DFT results

Calculations on Ag2CuSnS4 (space group I-42m) with r2SCAN yield a density of states within about 0.2 eV of the Fermi energy of 0.614 states/eV per atom.
Calculations on TlSe-type In0.5Ga0.5Se (input structure in space group I4cm) with HSE06 (remark: doubtful: it includes the strain energy of another functional's geometry) yield a total-energy difference E − E_I4/mcm of -33.55 meV/atom.
Calculations on tetragonal CuHf2IrTi2 (space group P4/mmm) with r2SCAN yield a mass per unit volume of 11.60 g/cm^3, an avg. NN distance rNN of 2.757 Å, a unit-cell parameter a of 3.092 Å, a cell length c of 10.61 Å and an avg. NN distance at the Hf site (12 neighbors) of 2.946 Å.
With RS-DDH, we obtain for LiO2Br (space group P42/ncm) (on the lattice of LiO2Cl) a computed electronic band gap of 3.62 eV.
Calculations on hexagonal LuZr8 (space group P6/mmm) with r2SCAN+SOC yield a density of states within about 0.2 eV of the Fermi energy of 0.615 states/eV per atom.
Calculations on cubic LiLuRhSb (space group F-43m) (in the LiScRhSb lattice) with SevenNet-0 (machine-learned potential) yield a vL (polycrystal) of 4.318 km/s, a polycrystalline transverse sound velocity of 1.648 km/s and a Debye temperature from elastic wave velocities of 217.3 K.
Calculations on cubic IrMn2 (space group Fd-3m) with r2SCAN (remark: doubtful) yield a formation energy of 0.15 eV/atom.
With r2SCAN, we obtain for orthorhombic Rh3Zn (space group Imm2) (under biaxial strain of -1.5% in the (100) plane) a distance from zinc to the furthest atom in its first coordination sphere of 2.756 Å and a strain perpendicular to the (100) plane of 1.301 %.
Calculations on hexagonal GaNiPtSc (space group P63mc) with vdW-DF3-opt2 yield a density of states within about 0.2 eV of the Fermi energy of 0.648 states/eV per atom.
Calculations on rhombohedral Nb2Si3Ti2 (space group R-3m) with r2SCAN yield a density of states within about 0.2 eV of the Fermi energy of 0.453 states/eV per atom.
Calculations on cubic GaHf6NTl (space group F-43m) with PET-OMat-S (machine-learned potential) yield a Hill-averaged shear modulus GH of 36.22 GPa, an isotropic Young's modulus in the Voigt–Reuss–Hill (VRH) scheme of 99.27 GPa, a c11 of 152.2 GPa, a c12 of 115.7 GPa, a c44 of 57.13 GPa and a VRH Poisson's ratio of 0.371.
With mBEEF, we obtain for triclinic CuInSSe (space group P1) (P1 chemical order, 58% hetero-pairs) (remark: doubtful: it includes the strain energy of another functional's geometry) an E − E(Cc ordering) of 34.21 meV/atom.
With AK13, we obtain for orthorhombic HOScSe (space group Cmc21) (remark: doubtful) a harmonic mean of the directional hole effective masses of 0.952 m_e.
With MACE-MPA-0 (machine-learned potential), we obtain for tetragonal Hg3N4W (space group I-42m) (+1% [001] uniaxial strain) a strain energy of 0.264 meV/atom and a σ (uniaxial, tension positive) of 0.498 GPa.
Calculations on triclinic ordered Tl2Si0.5Ge0.5S5 (space group P1) (in the In4SiGeS10 lattice) with r2SCAN yield an electron effective mass m* of 0.27 m_e.
With r2SCAN+D3(BJ), we obtain for monoclinic C6H3Cl3 (space group C2/c) (under biaxial strain of -1.6% in the (001) plane) a cell volume per atom of 14.2 A^3/atom.
With r2SCAN, we obtain for tetragonal IrLiSnZr (space group P42/mmc) a cell volume per atom of 17.2 A^3/atom.
Calculations on trigonal AgCo8Ni (space group P3m1) (under biaxial strain of +1% in the (11-20) plane) with r2SCAN yield a density of states within about 0.2 eV of the Fermi energy of 0.612 states/eV per atom, a spin polarization near the Fermi level of -58.05 % and a largest local spin magnetic moment μ_spin of 1.866 μB.
With r2SCAN+rVV10, we obtain for TaCoSi (space group F-43m) (on the lattice of WCoSi) a magnetic moment per atom of 0.00 μB per atom.
Calculations on triclinic Si2Te3 (silicon telluride) (space group P1) with WC yield a density of states within about 0.2 eV of the Fermi energy of 0.364 states/eV per atom.
Calculations on monoclinic Mo3ReSSe7 (space group Pm) with r2SCAN+D3(BJ) yield a cell volume per atom of 20.1 A^3/atom.
Calculations on vacancy-ordered double perovskite Rb2SeBr6 (space group Fm-3m) with HSE06 yield a unit-cell parameter a of 10.76 Å, a mass per unit volume of 3.893 g/cm^3, an avg. NN distance rNN of 2.840 Å, a distance from rubidium to the closest atom in its first coordination shell of 3.805 Å and a distance from rubidium to the furthest atom in its first coordination sphere of 3.805 Å.
Calculations on trigonal ordered NbS0.5Se0.5Te (space group P3m1) (under biaxial strain of +1% in the (0001) plane, other dimensions fixed) with rVV10 yield a density of states within about 0.4 eV of the Fermi energy of 0.780 states/eV per atom, a strain energy of 2.439 meV/atom and a mean in-plane stress σ∥ (positive = tensile) of 1.472 GPa.
With LDA, we obtain for Ge6SiC (space group P3m1) (-3.6% biaxial strain in the (0001) plane) a density of states within about 0.2 eV of the Fermi energy of 0.097 states/eV per atom.
With RPA@r2SCAN, we obtain for monoclinic OsSeTe (space group P2/m) a formation energy of -0.12 eV/atom.
With PBEsol, we obtain for Heusler Co2SnTi (space group Fm-3m) (under biaxial strain of +1.5% in the (110) plane) a computed electronic band gap of 0.00 eV.
With PET-OMat-S (machine-learned potential), we obtain for Fe5Al2Si (space group Fmmm) a Hill-averaged shear modulus GH of 110.3 GPa, an isotropic Young's modulus in the Voigt–Reuss–Hill (VRH) scheme of 273.1 GPa, a VRH Poisson's ratio of 0.237, a vL (polycrystal) of 6.906 km/s, a polycrystalline transverse sound velocity of 4.052 km/s and a Debye temperature from elastic wave velocities of 598.5 K.
Calculations on triclinic C26H18Se2 (space group P-1) (under an applied pressure of 0.5 GPa) with LDA yield a cell volume per atom of 9.4 A^3/atom. In experiments on C26H18Se2 (P-1) at ambient pressure, the volume is 11.06 Å³/atom (292 K, diffraction).
Calculations on rhombohedral Au3Ba2 (space group R-3m) with MACE-MPA-0 (machine-learned potential) yield a cell volume per atom of 33.5 A^3/atom.
With HSE06, we obtain for orthorhombic Si4Ta3Ti3 (space group Amm2) a density of states within about 0.2 eV of the Fermi energy of 0.245 states/eV per atom.
Calculations on monoclinic Ag10AlCd (space group C2/m) (under biaxial strain of -2.25% in the (010) plane, other dimensions fixed) with r2SCAN yield a computed electronic band gap of 0.00 eV.
Calculations on rock-salt gallium telluride with r2SCAN yield a unit-cell parameter a of 5.860 Å, a mass per unit volume of 6.512 g/cm^3, an avg. NN distance rNN of 2.930 Å, a distance from gallium to the closest atom in its first coordination shell of 2.930 Å and a distance from gallium to the furthest atom in its first coordination sphere of 2.930 Å. In experiments on GaTe (monoclinic, C2/m), the density is 5.44 g/cm³.